Computed values

At the rVV10 level, substitutional I on the Te site (ITe) in W3MoSe6Te2 (Cm) (1-in-4 replacement) shows a substitution energy of 0.66 eV.

According to r2SCAN, a cesium sodium iron chloride double perovskite(110) slab (Fm-3m) (10.9 Å thick layer) has a maximum local spin moment of 4.067 μ_B.

At the TASK level, a MgAuIn(110) slab (F-43m) (4.5 Å thick layer) (remark: doubtful) shows a work function Φ of 3.65 eV.

At the HISS level, Fe4ZnGa (C2/m) shows a net magnetization of 1.78 μB per atom.

According to HSE06+D3(BJ), a neutral Sn-on-Se antisite defect (SnSe) (site 3 of 4) in TiSn2TaSe8 (C2/m) (24 atoms per supercell) has a density of states within about 0.4 eV of the Fermi energy of 0.272 states/eV per atom.

According to PBEsol, Ni7Ge2Si (I4/mmm) has a mean atomic volume of 12.0 Å³ per atom.

At the r²SCAN+rVV10 level, Sc2SnGeSb2Te8 (Pm) shows a hole conductivity effective mass (directional harmonic mean) of 0.307 m_e and a mixing enthalpy with respect to R3m ScSnSbTe4 and R3m ScGeSbTe4 of 2.700 meV atom⁻¹.

According to MACE-MPA-0 (machine-learned potential), a Ti3Al7(110) slab (C2/m) (3.7 Å thick layer) has a surface energy σ of 1.70 J/m^2.

At the PBEsol+DMFT level, MnPt4Fe5 (P4/m) shows a largest screened d-shell local moment in the paramagnetic phase of 3.494 μ_B and a largest instantaneous d-electron local moment of 3.681 μ_B.

According to r2SCAN, substitutional Br on the Se site (BrSe) (site 2 of 3) in a sheet of Hf2PtSe3Te3 (1-in-9 replacement) (remark: doubtful) has a substitution energy of -0.40 eV.

According to r2SCAN, substitutional B on the C site (BC) in U2RuC2 (I4/mmm) (1-in-10 replacement) has a density of states within about 0.4 eV of the Fermi energy of 0.941 states/eV per atom, a spin polarisation of the electronic states near the Fermi level of 54.15 %, a cell spin magnetic moment of 8.622 μ_B and a maximum local spin moment of 1.048 μ_B.

At the HSE06+D3(BJ) level, a neutral Nb-on-Mo antisite defect (NbMo) (site 1 of 2) in NbMo2ReS8 (Pmm2) (24-site supercell, all Δμ = 0 relative to the elemental phases) (remark: doubtful: it includes the strain energy of another functional's geometry) shows a defect formation enthalpy ΔHf of -2.20 eV.

According to r²SCAN+rVV10, the (110) surface of Ti5CN4 (I4/mmm) (4.2 Å film) has a density of states within about 0.2 eV of the Fermi energy of 0.485 states/eV per atom.

At the PBEsol+DMFT level, Sr2TaNbO6 (P4/mmm) shows a largest screened d-shell local moment in the paramagnetic phase of 0.270 μ_B and a largest instantaneous d-electron local moment of 1.546 μ_B.

According to OFR2, TaSn2S4Se2 (C2/m) has a calculated bandgap energy of 0.00 eV.

According to SevenNet-l3i5 (machine-learned potential), Zn substituting for Pt in PtTe2 (P-3m1) (1 in 9) has a substitution energy of 0.84 eV.

According to PET-OMAD-S (machine-learned potential), Ba2MgAgAl4 (C2/m) has a heat of formation of -0.13 eV/atom.

According to HSE06, an ordered Ag2Te0.5Se2.5(110) slab (I4/m) (6.2 Å thick layer) (remark: doubtful: it includes the strain energy of another functional's geometry) has a surface energy σ of 0.32 J/m^2.

According to AM05, a TeSe(001) slab (P2_12_12_1) (5.6 Å thick layer) has an IP of 4.51 eV.

According to r²SCAN+rVV10, V2WSi6 (C222) (remark: doubtful: it includes the strain energy of another functional's geometry) has a heat of formation of -0.42 eV/atom.

At the PBEsol level, a neutral F monovacancy (VF) in Mn2SnF6 (P-31m) (27 atoms per supercell) shows a cell spin magnetic moment of 29 μ_B and a maximum local spin moment of 4.322 μ_B.

According to AM05, CoMn (Pm-3m) has a net magnetization of 2.01 μB per atom.

According to r2SCAN, a wurtzite cadmium selenide(10-10) slab (7.5 Å thick layer) has an IP of 5.96 eV. As measured, CdSe (P63mc) has an ionisation energy of 6.62 eV (photoemission).

At the optB88-vdW level, the (001) face of lithium oxide (Li2O) (P4_2/mnm) (18.4 Å thick layer) shows an IP of 5.32 eV.